Relaxed structures from a DFT study of Ba on Be's site in BeO (P63mc)

They can include metastable forms and reference structures, such as a clean host or a free molecule. Learned potentials proposed many of the starting structures, and made any amorphous part.

A periodic cell (BaBe51O52), relaxed in r2SCAN with forces of up to 0.28 eV/Å left:
104
Lattice="6.7271 6.991 0 -2.6908 9.3213 0 4.0363 2.3303 8.741" pbc="T T T"
Ba 0.019 1.546 0.111
O 1.324 3.869 1.642
O 4.022 3.862 1.649
O -0.002 6.208 1.639
O 2.7 6.218 1.645
O 5.367 6.237 1.644
O 1.34 8.548 1.639
O 4.058 8.536 1.637
O -1.345 8.571 1.637
O -0.018 10.853 1.643
O 2.717 10.878 1.648
O 5.409 10.873 1.639
O 4.022 13.226 1.647
Be 2.678 3.094 2.185
Be 1.347 5.447 2.17
Be 4.024 5.42 2.185
Be 0.005 7.761 2.177
Be 2.684 7.772 2.175
Be 1.362 10.092 2.171
Be 4.059 10.093 2.178
Be 2.687 12.43 2.187
Be 5.378 12.444 2.176
Be 4.032 14.78 2.171
Be 5.313 7.734 2.372
O 6.727 8.546 2.359
Be -1.282 10.055 2.374
Be 6.723 10.177 2.374
O 2.682 3.097 3.842
O 4.029 5.414 3.837
O 1.351 5.452 3.803
O 0.002 7.753 3.822
O 2.676 7.782 3.814
O 1.363 10.092 3.803
O 4.055 10.093 3.822
O 2.687 12.429 3.836
O 5.375 12.444 3.814
O 4.039 14.775 3.808
O 5.277 7.715 3.955
O 8.167 7.7 3.955
O 6.72 10.216 3.957
Be 2.678 6.232 4.332
Be 6.727 8.548 4.276
Be 2.7 10.855 4.332
Be 4.047 13.224 4.331
Be 1.351 3.928 4.389
Be 4.029 3.874 4.387
Be 5.379 6.188 4.388
Be 1.336 8.544 4.354
Be 4 8.546 4.41
Be 0.038 10.854 4.388
Be 5.359 10.912 4.41
Be 6.732 13.203 4.354
Be 5.397 15.497 4.41
O 4.08 13.219 5.949
O 5.426 6.215 5.99
O 2.66 6.254 5.951
O 4.021 8.542 6.036
O 1.329 8.551 6.003
O 6.739 8.557 6.004
O 2.69 10.827 5.953
O 5.351 10.893 6.036
O 8.054 10.917 5.991
O 6.741 13.21 6.003
O 5.384 15.499 6.037
O 6.739 17.83 5.989
O 4.038 3.883 6.081
Be 4.032 5.565 6.474
Be 8.056 7.744 6.531
Be 5.403 7.786 6.531
Be 9.314 10.039 6.484
Be 1.343 10.101 6.529
Be 6.708 10.103 6.532
Be 2.804 12.363 6.459
Be 5.409 12.437 6.55
Be 8.086 12.445 6.529
Be 4.037 14.737 6.537
Be 2.669 7.794 6.55
Be 4.034 10.084 6.559
Be 6.731 14.754 6.556
O 4.031 5.969 8
O 8.96 9.835 8.008
O 3.157 12.16 7.987
O 6.686 5.379 8.199
O 8.008 7.65 8.2
O 5.439 7.843 8.195
O 2.618 7.881 8.204
O 4.071 10.012 8.203
O 6.634 10.109 8.193
O 5.518 12.436 8.205
O 8.138 12.424 8.194
O 6.729 14.758 8.211
O 8.052 17.149 8.195
Be 5.411 6.343 8.695
Be 4.052 8.528 8.724
Be 9.291 8.454 8.699
Be 6.734 8.566 8.723
Be 2.787 10.784 8.699
Be 7.946 10.839 8.695
Be 5.362 10.868 8.724
Be 4.177 13.141 8.7
Be 6.798 13.211 8.739
Be 9.4 13.358 8.702
Be 5.348 15.476 8.735
Be 8.035 15.593 8.739

A periodic cell (BaBe51O52, charge +2), relaxed in r2SCAN with forces of up to 0.42 eV/Å left:
104
Lattice="6.7271 6.991 0 -2.6908 9.3213 0 4.0363 2.3303 8.741" pbc="T T T"
Ba 0.005 1.549 0.343
O 1.311 3.86 1.638
O 4.02 3.868 1.644
O -0.004 6.219 1.632
O 2.691 6.214 1.637
O 5.378 6.252 1.639
O 1.347 8.545 1.633
O 4.076 8.531 1.635
O -1.349 8.587 1.634
O -0.034 10.848 1.638
O 2.712 10.87 1.638
O 5.418 10.862 1.637
O 4.029 13.225 1.637
Be 2.685 3.096 2.186
Be 4.014 5.415 2.177
Be 1.345 5.461 2.17
Be 0.016 7.755 2.179
Be 2.672 7.766 2.175
Be 1.377 10.088 2.17
Be 4.049 10.099 2.185
Be 2.691 12.428 2.175
Be 5.375 12.46 2.175
Be 4.035 14.767 2.182
Be 5.22 7.678 2.409
O 6.732 8.547 2.394
Be -1.186 10 2.413
Be 6.723 10.287 2.41
O 2.684 3.1 3.832
O 1.347 5.446 3.799
O 4.035 5.426 3.819
O 0.001 7.76 3.818
O 2.684 7.782 3.808
O 1.352 10.094 3.799
O 4.051 10.092 3.819
O 2.689 12.429 3.817
O 5.381 12.432 3.808
O 4.041 14.771 3.811
O 5.317 7.737 3.964
O 8.131 7.722 3.969
O 6.721 10.172 3.966
Be 4.038 3.878 4.347
Be 2.679 6.233 4.327
Be 2.695 10.861 4.324
Be 4.047 13.213 4.325
Be 1.367 3.928 4.389
Be 5.388 6.176 4.39
Be 1.337 8.544 4.355
Be 6.728 8.549 4.447
Be 3.992 8.559 4.414
Be 0.046 10.869 4.39
Be 5.343 10.91 4.413
Be 6.73 13.203 4.354
Be 5.393 15.482 4.418
O 2.691 10.838 5.949
O 4.037 3.883 6.034
O 2.666 6.245 5.95
O 5.415 6.214 5.989
O 1.333 8.549 6.003
O 4.022 8.547 6.032
O 5.36 10.887 6.032
O 8.059 10.908 5.989
O 4.069 13.216 5.95
O 6.737 13.205 6.002
O 5.383 15.508 6.038
O 6.739 17.838 5.989
O 6.733 8.552 6.05
Be 2.637 3.075 6.424
Be 4.029 5.508 6.409
Be 2.756 12.388 6.394
Be 8.071 7.742 6.539
Be 2.671 7.788 6.527
Be 5.381 7.776 6.537
Be 1.35 10.095 6.515
Be 4.034 10.092 6.538
Be 6.713 10.114 6.536
Be 5.401 12.437 6.525
Be 8.081 12.445 6.515
Be 4.038 14.74 6.526
Be 6.733 14.751 6.546
O 4.027 5.805 7.982
O 9.105 9.916 7.991
O 3.01 12.243 7.973
O 6.693 5.399 8.199
O 8.031 7.698 8.201
O 2.653 7.835 8.193
O 5.406 7.812 8.196
O 4.064 10.06 8.196
O 6.682 10.104 8.195
O 5.458 12.428 8.192
O 8.114 12.425 8.195
O 6.73 14.757 8.203
O 8.064 17.129 8.195
Be 5.43 6.32 8.693
Be 9.335 8.444 8.697
Be 4.042 8.543 8.727
Be 6.726 8.556 8.729
Be 2.755 10.777 8.696
Be 5.374 10.872 8.727
Be 7.959 10.874 8.695
Be 4.163 13.18 8.695
Be 6.767 13.216 8.733
Be 9.37 13.327 8.697
Be 5.37 15.493 8.736
Be 8.044 15.563 8.734

A periodic cell (BaBe51O52, charge +2, atomic moments summing to 1.8 μB), relaxed in r2SCAN with forces of up to 0.50 eV/Å left:
104
Lattice="6.7271 6.991 0 -2.6908 9.3213 0 4.0363 2.3303 8.741" pbc="T T T"
Be 2.739 10.883 -0.001
Be 1.329 13.146 0.002
Be 3.988 13.253 0.001
Ba 0.013 1.662 0.102
O 1.322 3.866 1.637
O -0.003 6.213 1.639
O 2.697 6.211 1.645
O 5.368 6.225 1.647
O 1.346 8.542 1.636
O 4.067 8.534 1.634
O -1.349 8.56 1.636
O -0.026 10.849 1.639
O 2.712 10.87 1.644
O 5.411 10.872 1.634
O 4.022 13.217 1.647
O 4.02 3.857 1.652
Be 2.689 3.092 2.194
Be 4.017 5.409 2.188
Be 1.344 5.461 2.18
Be 0.014 7.755 2.185
Be 2.676 7.765 2.18
Be 1.371 10.082 2.176
Be 4.046 10.096 2.187
Be 2.688 12.423 2.188
Be 5.376 12.46 2.187
Be 4.032 14.761 2.182
Be 5.263 7.69 2.348
O 6.724 8.518 2.251
Be -1.234 10.01 2.352
Be 6.723 10.239 2.371
O 2.687 3.1 3.845
O 1.344 5.441 3.805
O 4.035 5.421 3.841
O 0 7.758 3.822
O 2.686 7.779 3.811
O 1.349 10.091 3.801
O 4.05 10.091 3.818
O 2.684 12.426 3.838
O 5.381 12.428 3.817
O 4.043 14.763 3.813
O 5.333 7.742 3.927
O 8.116 7.727 3.93
O 6.723 10.151 3.932
Be 2.673 6.233 4.326
Be 2.692 10.853 4.33
Be 4.047 13.209 4.335
Be 1.359 3.919 4.386
Be 4.036 3.875 4.36
Be 5.397 6.184 4.372
Be 1.336 8.543 4.355
Be 6.731 8.543 4.416
Be 4.003 8.554 4.398
Be 0.034 10.859 4.38
Be 5.351 10.9 4.404
Be 6.729 13.204 4.359
Be 5.391 15.489 4.405
O 5.422 6.225 5.982
O 2.661 6.253 5.954
O 4.03 8.542 6.024
O 1.328 8.551 6.003
O 6.74 8.554 6.031
O 2.69 10.829 5.957
O 5.364 10.881 6.027
O 8.059 10.902 5.995
O 4.068 13.208 5.966
O 6.738 13.204 6.008
O 5.379 15.506 6.033
O 6.73 17.831 5.985
O 4.036 3.894 6.108
Be 4.031 5.57 6.397
Be 2.787 12.358 6.427
Be 2.601 3.044 6.457
Be 8.064 7.734 6.546
Be 2.665 7.807 6.528
Be 5.396 7.794 6.532
Be 1.341 10.093 6.523
Be 4.039 10.083 6.544
Be 6.712 10.107 6.538
Be 5.41 12.429 6.533
Be 8.079 12.443 6.519
Be 4.04 14.737 6.528
Be 6.729 14.751 6.547
O 4.036 6.017 8
O 9.035 9.846 8.04
O 3.079 12.165 8.02
O 6.675 5.384 8.204
O 8.017 7.664 8.208
O 2.628 7.886 8.196
O 5.428 7.851 8.195
O 4.075 10.037 8.199
O 6.673 10.102 8.196
O 5.484 12.422 8.198
O 8.14 12.425 8.198
O 6.725 14.751 8.208
O 8.052 17.133 8.199
Be 5.475 6.377 8.727
Be 9.32 8.425 8.725
Be 4.046 8.548 8.736
Be 6.75 8.566 8.737
Be 2.759 10.752 8.722
Be 5.369 10.867 8.733
Be 7.952 10.864 8.724
Be 4.181 13.154 8.722
Be 9.34 13.398 8.726

A periodic cell (BaBe51O52, charge -2), relaxed in r2SCAN with forces of up to 0.18 eV/Å left:
104
Lattice="6.7271 6.991 0 -2.6908 9.3213 0 4.0363 2.3303 8.741" pbc="T T T"
O 1.332 3.88 1.649
O 4.017 3.868 1.647
O 0.002 6.217 1.636
O 2.698 6.232 1.646
O -1.349 8.57 1.633
O 1.329 8.558 1.635
O -0.027 10.858 1.636
O 4.026 13.234 1.638
O 5.366 6.23 1.651
O 4.042 8.544 1.66
O 2.692 10.884 1.659
O 5.398 10.897 1.665
Be 2.674 3.096 2.188
Be 1.347 5.449 2.177
Be 4.025 5.429 2.19
Be -0.003 7.772 2.179
Be 2.679 7.786 2.174
Be 1.341 10.105 2.177
Be 4.049 10.104 2.172
Be 2.691 12.432 2.166
Be 5.383 12.454 2.183
Be 4.026 14.785 2.174
O 6.697 8.553 2.276
Be -1.322 10.08 2.338
Be 6.713 10.16 2.345
Be 5.318 7.741 2.353
O 2.678 3.104 3.824
O 4.021 5.412 3.823
O 1.347 5.46 3.796
O 0.002 7.771 3.812
O 2.671 7.802 3.797
O 1.354 10.103 3.8
O 4.054 10.09 3.815
O 2.726 12.414 3.778
O 5.387 12.445 3.806
O 4.039 14.774 3.806
O 5.286 7.719 3.946
O 8.135 7.721 3.93
O 6.702 10.194 3.926
Be 2.673 6.247 4.337
Be 6.718 8.548 4.321
Be 2.701 10.854 4.327
Be 4.06 13.223 4.33
Be 4.069 3.845 4.365
Be 1.331 3.925 4.384
Be 5.356 6.18 4.43
Be 4.003 8.545 4.41
Be 1.33 8.558 4.364
Be 0.017 10.879 4.428
Be 5.36 10.915 4.405
Be 6.743 13.216 4.407
Be 5.391 15.514 4.413
O 4.216 3.757 5.933
O 2.651 6.367 5.904
O 2.715 10.787 5.94
O 7.95 10.885 5.942
O 4.109 13.213 5.937
O 5.441 6.217 5.997
O 4.038 8.549 6.034
O 1.325 8.571 6
O 6.721 8.553 6.005
O 5.343 10.89 6.03
O 6.69 13.259 5.986
O 5.372 15.521 6.029
O 6.73 17.798 5.986
Be 2.848 12.333 6.412
Be 5.395 7.738 6.535
Be 2.663 7.818 6.537
Be 8.082 7.776 6.525
Be 1.313 10.129 6.51
Be 6.701 10.099 6.527
Be 5.454 12.459 6.529
Be 4.016 14.744 6.517
Be 6.725 14.74 6.531
Be 2.633 3.478 6.625
Be 3.729 5.372 6.611
Be 4.042 10.076 6.553
Be 8.488 12.228 6.716
O 3.177 12.143 7.966
O 4.053 6.06 8.067
O 8.915 9.792 8.057
O 6.685 5.378 8.199
O 7.999 7.637 8.207
O 2.598 7.902 8.205
O 5.469 7.877 8.205
O 4.069 10.002 8.208
O 6.624 10.14 8.201
O 5.513 12.449 8.206
O 6.717 14.777 8.209
O 8.051 17.16 8.194
O 8.084 12.476 8.301
Ba 4.046 3.898 8.734
Be 5.421 6.371 8.696
Be 9.285 8.449 8.692
Be 4.054 8.517 8.714
Be 6.755 8.593 8.716
Be 2.783 10.794 8.687
Be 5.351 10.886 8.715
Be 7.956 10.853 8.715
Be 4.166 13.139 8.684
Be 6.775 13.235 8.74
Be 9.398 13.372 8.729
Be 5.34 15.475 8.725
Be 8.024 15.61 8.725

A periodic cell (BaBe51O52, charge -4), relaxed in r2SCAN with forces of up to 0.58 eV/Å left:
104
Lattice="6.7271 6.991 0 -2.6908 9.3213 0 4.0363 2.3303 8.741" pbc="T T T"
Be 1.399 4.049 0.032
Be 5.353 11.064 0.031
O 0.007 6.213 1.649
O -1.349 8.56 1.644
O 1.337 8.554 1.644
O -0.013 10.842 1.649
O 2.706 10.869 1.636
O 4.033 13.239 1.634
O 1.343 3.912 1.687
O 4.031 3.865 1.663
O 2.711 6.238 1.666
O 5.365 6.234 1.664
O 4.042 8.549 1.659
O 5.378 10.907 1.692
Be 2.666 3.085 2.172
Be 4.036 5.422 2.212
Be 1.356 5.466 2.207
Be -0.004 7.776 2.189
Be 2.689 7.789 2.194
Be 1.351 10.103 2.189
Be 4.043 10.107 2.198
Be 2.708 12.419 2.154
Be 5.382 12.458 2.194
Be 4.026 14.788 2.183
Be 5.344 7.772 2.329
O 6.722 8.597 2.273
Be -1.324 10.085 2.336
Be 6.718 10.178 2.351
O 2.751 12.399 3.732
O 2.615 3.076 3.762
O 4.024 5.39 3.848
O 1.357 5.476 3.816
O 0 7.771 3.808
O 2.682 7.802 3.814
O 1.346 10.099 3.803
O 4.058 10.093 3.823
O 5.389 12.45 3.799
O 4.024 14.776 3.807
O 5.291 7.74 3.918
O 8.116 7.715 3.924
O 6.7 10.213 3.94
Be 4.035 3.748 4.309
Be 6.726 8.559 4.33
Be 4.046 13.218 4.333
Be 1.338 3.936 4.389
Be 2.69 6.24 4.396
Be 5.359 6.204 4.42
Be 1.324 8.554 4.387
Be 4.01 8.558 4.432
Be 2.682 10.866 4.418
Be 5.353 10.922 4.42
Be 6.734 13.224 4.423
Be 0.009 10.864 4.452
Be 5.371 15.51 4.465
O 4.058 3.243 5.714
O 2.675 6.379 5.941
O 8.013 10.907 5.949
O 4.091 13.187 5.896
O 5.412 6.36 5.97
O 1.308 8.527 6.006
O 6.74 8.595 6.011
O 2.724 10.616 5.952
O 5.357 10.89 6.038
O 6.642 13.259 5.971
O 5.388 15.524 6.023
O 6.673 17.704 6.003
O 4.066 8.539 6.051
Be 2.705 3.343 6.541
Be 8.057 7.695 6.525
Be 2.658 7.815 6.542
Be 5.424 7.812 6.546
Be 1.325 10.109 6.489
Be 6.737 10.141 6.531
Be 5.408 12.472 6.513
Be 2.672 12.78 6.546
Be 6.671 14.733 6.51
Be 4.029 10.084 6.56
Be 6.186 5.19 6.715
Be 4.102 5.441 6.737
Be 8.755 12.16 6.737
O 8.881 9.766 8.044
O 3.215 12.09 7.996
O 4.045 6.13 8.217
O 8.001 7.623 8.23
O 2.586 7.921 8.211
O 5.499 7.885 8.219
O 4.088 9.972 8.229
O 6.625 10.149 8.213
O 5.521 12.448 8.208
O 6.724 14.764 8.217
O 8.04 17.153 8.203
O 6.699 5.39 8.302
O 8.145 12.448 8.28
Ba 4.037 3.839 8.675
Be 9.282 8.442 8.687
Be 4.064 8.493 8.718
Be 6.777 8.598 8.723
Be 2.791 10.773 8.672
Be 7.968 10.846 8.707
Be 5.346 10.886 8.712
Be 4.157 13.123 8.703
Be 6.801 13.214 8.696
Be 5.348 15.463 8.722
Be 8.016 15.615 8.718

A periodic cell (BaBe51O52, charge -3, atomic moments summing to 0.4 μB), relaxed in r2SCAN with forces of up to 0.28 eV/Å left:
104
Lattice="6.7271 6.991 0 -2.6908 9.3213 0 4.0363 2.3303 8.741" pbc="T T T"
Be 1.405 4.053 0.006
Be 5.339 11.077 0.032
O 0.006 6.21 1.637
O 2.711 6.238 1.649
O -1.347 8.559 1.628
O 1.332 8.555 1.634
O -0.01 10.848 1.628
O 2.704 10.877 1.635
O 4.026 13.242 1.631
O 1.354 3.908 1.667
O 4.029 3.867 1.651
O 5.364 6.221 1.651
O 4.037 8.549 1.652
O 5.378 10.912 1.681
Be 2.674 3.086 2.171
Be 4.032 5.426 2.2
Be 1.358 5.464 2.189
Be -0.005 7.773 2.176
Be 2.688 7.787 2.178
O 6.722 8.589 2.215
Be 1.349 10.105 2.169
Be 4.047 10.103 2.178
Be 2.703 12.423 2.153
Be 5.382 12.459 2.186
Be 4.024 14.789 2.169
Be 5.357 7.768 2.285
Be -1.333 10.091 2.3
Be 6.722 10.164 2.313
O 2.742 12.397 3.746
O 2.641 3.077 3.777
O 4.017 5.393 3.84
O 1.354 5.472 3.806
O -0.007 7.775 3.808
O 2.676 7.802 3.804
O 1.355 10.099 3.793
O 4.058 10.086 3.816
O 5.388 12.449 3.801
O 4.021 14.768 3.805
O 5.306 7.729 3.906
O 8.114 7.71 3.906
O 6.709 10.196 3.913
Be 4.044 3.771 4.34
Be 6.726 8.554 4.312
Be 2.699 10.849 4.348
Be 4.047 13.212 4.321
Be 1.34 3.928 4.374
Be 2.681 6.244 4.369
Be 5.344 6.19 4.401
Be 4.018 8.543 4.401
Be 1.323 8.557 4.365
Be 0.003 10.862 4.422
Be 5.369 10.912 4.397
Be 6.737 13.221 4.407
Be 5.364 15.509 4.42
O 4.121 3.383 5.798
O 2.666 6.4 5.934
O 2.754 10.714 5.949
O 8 10.909 5.936
O 4.077 13.185 5.913
O 5.385 6.265 5.986
O 4.05 8.544 6.029
O 1.303 8.563 5.995
O 6.73 8.568 5.998
O 5.363 10.89 6.022
O 6.652 13.273 5.965
O 5.312 15.497 6.035
O 6.685 17.714 5.976
Be 2.812 12.329 6.429
Be 8.059 7.735 6.535
Be 2.641 7.84 6.548
Be 5.411 7.786 6.54
Be 1.312 10.125 6.498
Be 6.738 10.126 6.527
Be 5.442 12.459 6.519
Be 6.69 14.734 6.524
Be 2.702 3.397 6.553
Be 4.064 10.064 6.563
Be 3.896 14.678 6.566
Be 3.959 5.599 6.697
Be 8.677 12.185 6.73
O 8.89 9.791 8.032
O 3.243 12.082 7.973
O 6.701 5.383 8.238
O 4.035 6.179 8.197
O 8.015 7.628 8.219
O 2.567 7.939 8.202
O 5.518 7.887 8.199
O 4.088 9.968 8.217
O 6.63 10.155 8.2
O 5.53 12.45 8.197
O 6.72 14.774 8.206
O 8.046 17.171 8.187
O 8.133 12.465 8.275
Ba 4.074 3.911 8.589
Be 4.066 8.481 8.707
Be 9.293 8.474 8.689
Be 6.787 8.609 8.712
Be 2.794 10.772 8.688
Be 5.352 10.883 8.708
Be 7.974 10.856 8.711
Be 4.17 13.13 8.686
Be 6.799 13.221 8.705
Be 5.349 15.47 8.73
Be 8.009 15.632 8.718

A periodic cell (BaBe51O52, charge -1, atomic moments summing to 0.5 μB), relaxed in r2SCAN with forces of up to 0.40 eV/Å left:
104
Lattice="6.7271 6.991 0 -2.6908 9.3213 0 4.0363 2.3303 8.741" pbc="T T T"
Ba -0.002 1.577 -0.001
Be 2.744 10.895 0.007
O 1.331 3.883 1.647
O 4.022 3.868 1.649
O 0 6.216 1.638
O 2.7 6.23 1.644
O 4.047 8.545 1.647
O -1.348 8.568 1.637
O 1.333 8.555 1.641
O -0.018 10.86 1.641
O 4.026 13.233 1.645
O 5.368 6.232 1.65
O 2.702 10.884 1.657
O 5.397 10.89 1.653
Be 2.677 3.098 2.182
Be 4.026 5.429 2.185
Be 1.347 5.452 2.172
Be -0.002 7.769 2.18
Be 2.683 7.784 2.174
Be 1.348 10.102 2.176
Be 4.052 10.101 2.176
Be 2.693 12.434 2.177
Be 5.383 12.45 2.18
Be 4.03 14.785 2.176
O 6.704 8.556 2.299
Be -1.312 10.077 2.336
Be 6.715 10.167 2.347
Be 5.318 7.744 2.354
O 2.684 3.103 3.826
O 4.026 5.415 3.824
O 1.354 5.458 3.8
O 0.002 7.76 3.826
O 2.672 7.796 3.807
O 1.355 10.102 3.807
O 4.057 10.091 3.821
O 2.715 12.422 3.803
O 5.389 12.449 3.816
O 4.038 14.779 3.814
O 5.285 7.716 3.948
O 8.15 7.718 3.936
O 6.713 10.204 3.933
Be 2.683 6.242 4.329
Be 6.721 8.549 4.288
Be 2.703 10.855 4.328
Be 4.059 13.227 4.332
Be 1.345 3.923 4.375
Be 4.057 3.86 4.371
Be 5.362 6.184 4.41
Be 4.004 8.545 4.409
Be 1.332 8.556 4.36
Be 0.024 10.876 4.404
Be 5.363 10.913 4.404
Be 6.748 13.207 4.38
Be 5.394 15.513 4.409
O 2.657 6.311 5.925
O 2.706 10.808 5.944
O 4.114 13.22 5.944
O 4.152 3.812 5.978
O 5.403 6.199 6.004
O 4.028 8.547 6.035
O 6.727 8.55 6.005
O 9.424 8.54 5.997
O 1.322 8.571 6.004
O 5.35 10.893 6.031
O 8.004 10.896 5.959
O 6.766 13.209 6.016
O 5.383 15.512 6.033
Be 2.834 12.35 6.431
Be 2.666 7.813 6.546
Be 5.395 7.761 6.539
Be 8.067 7.766 6.534
Be 1.329 10.128 6.524
Be 6.7 10.098 6.529
Be 9.323 10.184 6.549
Be 5.439 12.444 6.549
Be 4.023 14.742 6.532
Be 3.907 5.493 6.551
Be 4.038 10.082 6.559
Be 8.207 12.38 6.591
Be 6.733 14.748 6.552
O 3.168 12.155 7.975
O 4.05 6.051 8.053
O 8.911 9.79 8.05
O 6.683 5.382 8.199
O 8.001 7.633 8.204
O 2.6 7.903 8.202
O 5.464 7.873 8.201
O 4.065 10.009 8.207
O 6.617 10.133 8.195
O 5.511 12.448 8.209
O 6.721 14.77 8.212
O 8.047 17.159 8.195
O 8.1 12.46 8.252
Be 5.419 6.37 8.705
Be 9.282 8.445 8.708
Be 4.054 8.525 8.718
Be 6.751 8.589 8.718
Be 2.783 10.799 8.695
Be 5.349 10.882 8.723
Be 7.943 10.851 8.701
Be 4.162 13.142 8.695
Be 9.395 13.373 8.713
Be 5.341 15.472 8.732
Be 8.028 15.607 8.735

A periodic cell (BaBe51O52, charge +1, atomic moments summing to 0.9 μB), relaxed in r2SCAN with forces of up to 0.14 eV/Å left:
104
Lattice="6.7271 6.991 0 -2.6908 9.3213 0 4.0363 2.3303 8.741" pbc="T T T"
Ba 0.009 1.546 0.197
O 1.318 3.863 1.639
O 4.022 3.865 1.647
O -0.003 6.212 1.637
O 2.698 6.216 1.644
O 5.372 6.245 1.641
O 1.343 8.547 1.637
O 4.067 8.535 1.634
O -1.349 8.578 1.634
O -0.026 10.853 1.64
O 2.714 10.874 1.644
O 5.412 10.867 1.636
O 4.024 13.224 1.644
Be 2.683 3.097 2.186
Be 4.021 5.417 2.184
Be 1.346 5.453 2.169
Be 0.01 7.759 2.176
Be 2.679 7.77 2.174
Be 1.367 10.09 2.169
Be 4.052 10.097 2.18
Be 2.688 12.429 2.183
Be 5.377 12.449 2.174
Be 4.033 14.772 2.174
O 6.727 8.547 2.341
Be 5.267 7.708 2.38
Be -1.238 10.029 2.381
Be 6.723 10.229 2.381
O 2.683 3.099 3.839
O 1.348 5.448 3.8
O 4.034 5.421 3.833
O -0.001 7.759 3.819
O 2.682 7.782 3.811
O 1.354 10.093 3.799
O 4.053 10.091 3.819
O 2.687 12.429 3.83
O 5.38 12.435 3.81
O 4.042 14.773 3.807
O 5.312 7.734 3.953
O 8.134 7.72 3.954
O 6.72 10.178 3.955
Be 2.678 6.232 4.33
Be 2.696 10.856 4.328
Be 4.048 13.218 4.328
Be 1.357 3.927 4.387
Be 4.034 3.876 4.374
Be 5.388 6.184 4.387
Be 1.336 8.544 4.355
Be 6.728 8.548 4.403
Be 3.998 8.553 4.41
Be 0.039 10.862 4.387
Be 5.352 10.908 4.409
Be 6.732 13.204 4.354
Be 5.393 15.492 4.412
O 2.663 6.249 5.95
O 2.691 10.83 5.95
O 4.077 13.219 5.949
O 5.423 6.216 5.986
O 4.025 8.542 6.033
O 1.331 8.55 6.003
O 6.738 8.556 6.036
O 5.356 10.889 6.032
O 8.054 10.912 5.987
O 6.74 13.209 6.002
O 5.383 15.505 6.036
O 6.736 17.832 5.986
O 4.037 3.883 6.075
Be 2.786 12.372 6.431
Be 2.607 3.058 6.461
Be 4.032 5.543 6.45
Be 8.067 7.74 6.543
Be 2.67 7.791 6.54
Be 5.392 7.779 6.542
Be 1.346 10.098 6.522
Be 4.035 10.086 6.549
Be 6.71 10.113 6.541
Be 5.407 12.437 6.539
Be 8.084 12.445 6.523
Be 4.038 14.739 6.534
Be 6.732 14.753 6.552
O 4.03 5.91 7.995
O 9.014 9.865 8.004
O 3.102 12.191 7.981
O 6.688 5.386 8.201
O 8.016 7.669 8.205
O 5.424 7.832 8.199
O 2.633 7.866 8.199
O 4.071 10.032 8.199
O 6.652 10.106 8.197
O 5.496 12.43 8.2
O 8.13 12.425 8.195
O 6.73 14.758 8.208
O 8.057 17.142 8.195
Be 5.42 6.334 8.694
Be 9.309 8.447 8.698
Be 4.047 8.536 8.727
Be 6.73 8.562 8.729
Be 2.775 10.779 8.696
Be 5.367 10.869 8.727
Be 7.949 10.856 8.695
Be 4.175 13.155 8.696
Be 6.786 13.213 8.736
Be 9.388 13.349 8.698
Be 5.358 15.482 8.736
Be 8.039 15.581 8.737

A periodic cell (BaBe51O52), relaxed in HSE06 with forces of up to 0.18 eV/Å left:
104
Lattice="6.7271 6.991 0 -2.6908 9.3213 0 4.0363 2.3303 8.741" pbc="T T T"
Be 2.76 10.884 0.001
Be 3.998 13.261 0.001
Ba 0.009 1.551 0.115
O 1.326 3.869 1.642
O -0.001 6.213 1.64
O 2.696 6.217 1.646
O 5.369 6.238 1.645
O 1.341 8.545 1.639
O 4.058 8.539 1.637
O -1.348 8.571 1.634
O -0.018 10.854 1.645
O 5.407 10.873 1.642
O 4.021 3.865 1.652
O 2.714 10.876 1.651
O 4.024 13.226 1.65
Be 2.679 3.093 2.186
Be 1.344 5.443 2.171
Be 4.026 5.424 2.185
Be 0.002 7.765 2.176
Be 2.688 7.772 2.174
Be 1.359 10.091 2.171
Be 4.057 10.095 2.179
Be 2.687 12.431 2.184
Be 5.38 12.442 2.175
Be 4.031 14.779 2.173
Be 5.31 7.735 2.371
O 6.725 8.545 2.354
Be -1.284 10.055 2.372
Be 6.724 10.175 2.371
O 2.683 3.097 3.844
O 4.026 5.411 3.837
O 1.352 5.455 3.804
O 0.005 7.751 3.821
O 2.673 7.781 3.813
O 1.365 10.091 3.804
O 4.055 10.09 3.824
O 2.687 12.429 3.832
O 5.377 12.445 3.813
O 4.039 14.775 3.812
O 5.279 7.717 3.955
O 8.165 7.7 3.954
O 6.718 10.216 3.954
Be 2.68 6.232 4.335
Be 6.727 8.549 4.267
Be 2.702 10.856 4.331
Be 4.046 13.222 4.33
Be 1.351 3.929 4.387
Be 4.03 3.872 4.393
Be 5.376 6.186 4.385
Be 1.336 8.544 4.356
Be 3.997 8.544 4.411
Be 0.039 10.854 4.386
Be 5.357 10.914 4.409
Be 6.733 13.203 4.356
Be 5.401 15.495 4.408
O 4.081 13.219 5.95
O 5.428 6.217 5.987
O 2.662 6.253 5.955
O 4.024 8.544 6.039
O 1.329 8.553 6.006
O 6.737 8.556 6
O 2.69 10.826 5.952
O 5.353 10.89 6.037
O 8.052 10.915 5.989
O 6.742 13.207 6.005
O 5.382 15.502 6.035
O 6.737 17.83 5.987
O 4.038 3.882 6.086
Be 4.036 5.565 6.473
Be 8.055 7.745 6.531
Be 2.67 7.795 6.548
Be 5.405 7.785 6.532
Be 9.314 10.039 6.484
Be 1.342 10.103 6.53
Be 6.709 10.1 6.532
Be 2.805 12.361 6.457
Be 5.409 12.435 6.548
Be 8.087 12.443 6.53
Be 4.038 14.737 6.538
Be 4.033 10.086 6.56
Be 6.729 14.753 6.552
O 4.029 5.963 8
O 8.966 9.836 8.01
O 3.153 12.167 7.987
O 6.69 5.383 8.198
O 8.01 7.652 8.2
O 5.442 7.842 8.196
O 2.617 7.879 8.202
O 4.072 10.007 8.206
O 6.633 10.111 8.194
O 5.517 12.437 8.204
O 8.133 12.428 8.194
O 6.731 14.759 8.205
O 8.054 17.145 8.195
Be 5.407 6.34 8.693
Be 4.051 8.522 8.726
Be 9.294 8.454 8.699
Be 6.737 8.567 8.725
Be 2.789 10.789 8.695
Be 7.949 10.839 8.693
Be 5.36 10.871 8.725
Be 4.177 13.143 8.7
Be 9.4 13.356 8.702
Be 5.352 15.476 8.738
